* ordered MoSe₁.₇₅Te₀.₂₅ [#6]: SevenNet-0+D3(BJ) (machine-learned potential) E_f -0.69 eV/atom
* Sr₂ZnOsO₆ [#123]: DFT (PBE) E_f -1.82 eV/atom
* defect chalcopyrite HgGa₂S₄ [#82]: PET-OMat-S (machine-learned potential) E_f -0.55 eV/atom
* InGa₃AlAs₅ [#5], C2 order with 40% unlike pairs: DFT (PBEsol) E_f -0.30 eV/atom
* Sn₃C₃Si₂ [#156]: DFT (PBE) E_f 0.30 eV/atom
* PbSnP₂ [#156]: PET-OMAD-S+D3(BJ) (machine-learned potential) E_f 0.17 eV/atom
* ordered HgSe₀.₅Te₀.₅ [#115]: DFT (PBE) (remark: doubtful: it includes the strain energy of another functional's geometry) E_f -0.20 eV/atom
* CuPtAsI [#156]: SevenNet-0 (machine-learned potential) E_f -0.11 eV/atom
* In₂Al₂As₃Sb [#160]: DFT (PBEsol) E_f -0.21 eV/atom
* Nb₈CN₇ [#12]: DFT (PBEsol) E_f -1.28 eV/atom
* CrNbC₂ [#187]: DFT (PBEsol) E_f -0.07 eV/atom
* SrVP₂ [#64]: PET-OMat-S (machine-learned potential) E_f -0.68 eV/atom
* PdCo₅GeSi₅ [#25]: WC (remark: doubtful: it includes the strain energy of another functional's geometry) E_f -0.40 eV/atom
* C2GeSi [C2/m]: DFT (PBE) E_f 0.47 eV/atom
* ordered Mg₀.₅Zn₀.₅O [#164]: MACE-MPA-0 (machine-learned potential) E_f -2.13 eV/atom
* PtAgCuAl [#47]: DFT-LDA E_f -0.39 eV/atom
* K₄MoCO₆ [#5]: DFT (PBEsol) E_f -1.64 eV/atom
* CdSnAsBi [#160]: DFT (PBE) E_f -0.04 eV/atom
* YTi₂S₄I [#123]: PBEsol+SOC (remark: doubtful: it includes the strain energy of another functional's geometry) E_f -1.37 eV/atom
* rock-salt GaN [#225]: DFT-LDA E_f -0.35 eV/atom [expt.: GaN (P63mc): formation enthalpy = -0.54 eV/atom]
* Y2InGaS6 [P-6m2]: DFT-LDA E_f -1.36 eV/atom
* ordered PbS₀.₂Te₀.₈ [#139]: r2SCAN meta-GGA (remark: doubtful: it includes the strain energy of another functional's geometry) E_f -0.52 eV/atom
* TiPb₂O₆ [#21]: SevenNet-l3i5 (machine-learned potential) E_f -1.32 eV/atom
* Ge₂SiC [#187]: MS2 (remark: doubtful: it includes the strain energy of another functional's geometry) E_f 1.41 eV/atom
* MoReS₄ [#187]: PBE+D3(BJ) E_f -0.69 eV/atom
* BaZn₂P₂ [#164]: PET-OMat-S (machine-learned potential) E_f -0.65 eV/atom
* ordered InTe₀.₅S₀.₅ [#166]: r2SCAN meta-GGA E_f -0.43 eV/atom
* NbAlN₂ [#174]: DFT-LDA (remark: doubtful: it includes the strain energy of another functional's geometry) E_f -1.41 eV/atom
* ordered Zn₀.₇₅Hg₀.₂₅Te [#160]: SevenNet-0 (machine-learned potential) E_f -0.41 eV/atom
* V4Ni4Si5P2 [I4/mmm]: DFT (PBE) E_f -0.48 eV/atom
* MgCuSn [#216]: DFT (PBEsol) E_f -0.21 eV/atom
* Tb₂Ni₅Au₂Cu₃ [#47]: DFT (PBE) E_f -0.31 eV/atom